compound, space group, theory, cell volume per atom [Å^3/atom], lab value
InB3N4, C2/m, r2SCAN+D3(BJ), 10.4, -
copper, -, r2SCAN meta-GGA, 11.5, "volume 11.49 Å³/atom (180 K, diffraction)"